Simulation summary

compound, space group, system, method, remark, result, experimental value
Y2Au2Sn, Immm, on the lattice of Y2Pt2Sn, r²SCAN, -, N(E) within ~0.2 eV of E_F 0.657 states/eV per atom; direction-averaged Drude plasma frequency 4.090 eV; direction-averaged ρλ 15.81 10⁻¹⁶ Ω m², -
D022 VAl3, I4/mmm, -0.5% biaxial strain in the (110) plane, LDA, without LO-TO splitting, highest Γ-point phonon frequency 406 cm^-1, -
Be2CdZn2Te5, I-4m2, -, HSEsol, -, theoretical bandgap 2.28 eV, -
InAuSb2, P-4m2, -, HSE, -, lowest Γ-point phonon frequency excluding acoustic modes (imaginary reported as negative) 17.98 cm^-1, -
SnSi5C6, Pmm2, -, r²SCAN, -, average electron effective mass 0.29 mₑ, -
HfSiS4, I41/amd, -, r²SCAN, -, formation enthalpy -1.18 eV/atom, -
Nb4N3, R-3m, -, PET-MAD-S 1.6 (machine-learned potential), -, formation enthalpy -1.04 eV/atom, -
BaScHg2Al2, P-3m1, -, BEEF-vdW, without LO-TO splitting, highest Γ-point phonon frequency 252 cm^-1, -
Mo3Rh2Pt, P3m1, -, GGA-PBEsol, -, "N(E) within ~0.2 eV of E_F 1.043 states/eV per atom; direction-averaged Drude plasma frequency 5.951 eV; ħω_p,ab 6.840 eV; Drude ħω_p (c-axis component) 3.557 eV; direction-averaged ρλ 6.280 10⁻¹⁶ Ω m²; bulk resistivity × MFP, basal plane 4.859 10⁻¹⁶ Ω m²", -
NaHSe, P21/m, -, CAM-B3LYP, without LO-TO splitting, highest Γ-point phonon frequency 2422 cm^-1, -
1T-MnSe2, -, +2.25% biaxial strain in the (0001) plane, rVV10, -, V/N 21.5 Å³/atom, unstrained MnSe2 (Pa-3): volume 22.02 Å³/atom (diffraction)
Cr7Ir, I4/mmm, -, SevenNet-0 (machine-learned potential), -, lowest Γ-point phonon frequency excluding acoustic modes (imaginary reported as negative) 80.38 cm^-1, -
CuGeP2, I-42d, +2% biaxial strain in the (001) plane, PET-OMat-S (machine-learned potential), without LO-TO splitting, highest Γ-point phonon frequency 342 cm^-1, -
Zr4IrGa, I422, -, GGA-PBEsol, -, bulk modulus B 136 GPa, -
Ta3P5, Cmcm, +1.5% biaxial strain in the (010) plane, vdW-DF-cx, -, N(E) within ~0.4 eV of E_F 0.524 states/eV per atom, -
PdNiSi4, R-3m, -, GGA-PBEsol, -, "bulk resistivity × MFP, basal plane 11.46 10⁻¹⁶ Ω m²; ρ_0λ along c 13.84 10⁻¹⁶ Ω m²; Hill-averaged Poisson ratio 0.429; polycrystalline P-wave velocity 5.799 km/s; polycrystalline transverse sound velocity 2.039 km/s; Debye temperature Θ_D from the average sound velocity 283.1 K", -
HfPdIn, P63/mmc, -, WC, doubtful: it includes the strain energy of another functional's geometry, formation enthalpy -0.55 eV/atom, -
K2HSeI, P21/m, -, r²SCAN, -, mean nearest-neighbor distance d_NN(Se) 1.470 angstrom, -
Ag3Zn, I4/mmm, -, r²SCAN, without LO-TO splitting, highest Γ-point phonon frequency 168 cm^-1, -
KInCl3, R3, +1% biaxial strain in the (0001) plane, AK13, -, theoretical minimum direct band gap 3.156 eV, -
LaCuAuGe2, I-4m2, -, WC, -, N(E) within ~0.2 eV of E_F 0.268 states/eV per atom, -
Mg2ZrLi, P4/mmm, -, r²SCAN, -, "N(E) within ~0.2 eV of E_F 0.745 states/eV per atom; average v_F 4.352 10⁵ m/s; direction-averaged Drude plasma frequency 4.585 eV; ħω_p,ab 5.043 eV; Drude ħω_p (c-axis component) 3.495 eV; direction-averaged ρλ 11.80 10⁻¹⁶ Ω m²", -
Ti2N2Se, P-3m1, -, r²SCAN, -, N(E) within ~0.2 eV of E_F 0.125 states/eV per atom, -
BeCu2SiSe4, I-42m, -, MS-PBEl, doubtful: it includes the strain energy of another functional's geometry, formation enthalpy -0.35 eV/atom, -